Calculations on Fe3Al (triiron aluminide) (Fm-3m) with rev-vdW-DF2 yield a V/N of 11.6 A^3/atom. When MoSi2 (I4/mmm) is measured, the volume is 13.42 Å³/atom (diffraction). With PBE+D3, we obtain for α-molybdenum disilicide a V/N of 13.1 A^3/atom. As measured, LiOH (P4/nmm) has a volume of 9.08 Å³/atom (diffraction). With RPBE, we obtain for LiOH (P4/nmm) (remark: it relaxed far from the starting structure) a V/N of 11.9 A^3/atom. In the lab, LiZnNbO4 (P4322) shows a volume of 11.07 Å³/atom (293 K, diffraction). Calculations on tetragonal spinel lithium zinc niobate (P4322) with DFT-LDA yield a V/N of 10.5 A^3/atom. Measurements on MnFe2O4 (Fd-3m) find a volume of 10.96 Å³/atom (diffraction). Calculations on spinel manganese ferrite with vdW-DF3-opt2 yield a V/N of 10.5 A^3/atom. When ZnO (P63mc) is measured, the volume is 11.90 Å³/atom (293 K, diffraction). Calculations on wurtzite zinc oxide with PBE0 yield a V/N of 11.9 A^3/atom. With r²SCAN, we obtain for L12 IrMn3 (Pm-3m) a V/N of 14.0 A^3/atom. In experiments on MgTi2O5 (Cmcm), the volume is 11.37 Å³/atom (diffraction). With GGA-PBEsol, we obtain for karrooite (MgTi2O5) (Cmcm) a V/N of 11.3 A^3/atom. Experimentally, TaAl3 (I4/mmm) has a volume of 15.75 Å³/atom (293 K, diffraction). Calculations on D022 tantalum trialuminide (I4/mmm) with LAK yield a V/N of 15.9 A^3/atom. With HSE06+D3, we obtain for SrHI3O9 (P21/c) a V/N of 14.4 A^3/atom. When RuS2 (Pa-3) is measured, the volume is 14.72 Å³/atom (diffraction). Calculations on pyrite-type RuS2 (Pa-3) with PBE+D3 yield a V/N of 14.6 A^3/atom. When MgWO4 (P2/c) is measured, the volume is 11.00 Å³/atom (diffraction). Calculations on wolframite-type magnesium tungstate (P2/c) with r²SCAN+rVV10 yield a V/N of 10.8 A^3/atom. In the lab, ZrW2O8 (P213) shows a volume of 17.44 Å³/atom (diffraction). Calculations on alpha-zirconium tungstate with MS2 yield a V/N of 17.8 A^3/atom. Measurements on CsBi4Te6 (C2/m) find a volume of 36.49 Å³/atom (293 K, diffraction). Calculations on CsBi4Te6 (C2/m) with PBE0 yield a V/N of 38.0 A^3/atom. When PbF2 (Fm-3m) is measured, the volume is 18.02 Å³/atom (diffraction). With B3LYP, we obtain for fluorite-type lead fluoride a V/N of 18.0 A^3/atom. In experiments on Nd2CuO4 (I4/mmm), the volume is 13.53 Å³/atom (diffraction). With vdW-DF2, we obtain for T′-neodymium cuprate (I4/mmm) a V/N of 14.8 A^3/atom. In the lab, CeAl2 (Fd-3m) shows a volume of 21.74 Å³/atom (diffraction). Calculations on cubic Laves phase cerium dialuminide with vdW-DF2 yield a V/N of 22.3 A^3/atom. Measurements on Mg3(PO4)2 (P21/c) find a volume of 12.18 Å³/atom (diffraction). Calculations on farringtonite magnesium phosphate with vdW-DF2 yield a V/N of 12.8 A^3/atom. Calculations on 1T-ZrSe2 (P-3m1) with r²SCAN+D3 yield a V/N of 25.5 A^3/atom. In experiments on TmPt3 (Pm-3m), the volume is 16.48 Å³/atom (diffraction). Calculations on TmPt3 (Pm-3m) with BEEF-vdW yield a V/N of 17.4 A^3/atom. Experiment gives MgV2O6 (C2/m) a volume of 11.28 Å³/atom (diffraction). Calculations on brannerite-type MgV2O6 (C2/m) with HSE (remark: it relaxed far from the starting structure) yield a V/N of 13.2 A^3/atom. Experimentally, DyAs (Fm-3m) has a volume of 24.14 Å³/atom (diffraction). Calculations on B1 dysprosium arsenide with B3LYP yield a V/N of 25.4 A^3/atom. Experiment gives Ba2YCu4O8 (Cmmm) a volume of 13.47 Å³/atom (diffraction). Calculations on Ba2YCu4O8 (Cmmm) with SCAN yield a V/N of 13.4 A^3/atom. In the lab, IrSe2 (Pnma) shows a volume of 19.35 Å³/atom (diffraction). Calculations on IrSe2 (iridium diselenide) (Pnma) with r²SCAN0 yield a V/N of 19.3 A^3/atom. Experimentally, Li2ZrF6 (P-31m) has a volume of 11.09 Å³/atom (diffraction). Calculations on trigonal lithium hexafluorozirconate with PBE0 yield a V/N of 11.2 A^3/atom. Experiment gives ZnTm (Pm-3m) a volume of 21.70 Å³/atom (diffraction). Calculations on B2 ZnTm with rVV10 yield a V/N of 22.0 A^3/atom. Calculations on B2 rhodium aluminide (Pm-3m) with r²SCAN yield a V/N of 13.2 A^3/atom. Measurements on K2CeP2O8 (I41/amd) find a volume of 15.86 Å³/atom (diffraction). With r²SCAN, we obtain for K2CeP2O8 (I41/amd) a V/N of 16.0 A^3/atom. In experiments on Al20Ti2La (Fd-3m), the volume is 17.52 Å³/atom (298 K, diffraction). With rev-vdW-DF2, we obtain for Al20Ti2La (Fd-3m) a V/N of 17.3 A^3/atom. In experiments on In2Li2SiS6 (Cc), the volume is 21.87 Å³/atom (296 K, diffraction). Calculations on In2Li2SiS6 (Cc) with AM05 yield a V/N of 22.3 A^3/atom. Calculations on beta-sodium borohydride (P42/nmc) with LAK yield a V/N of 8.8 A^3/atom. Calculations on AlNb2C MAX phase with r²SCAN+D3 yield a V/N of 14.4 A^3/atom.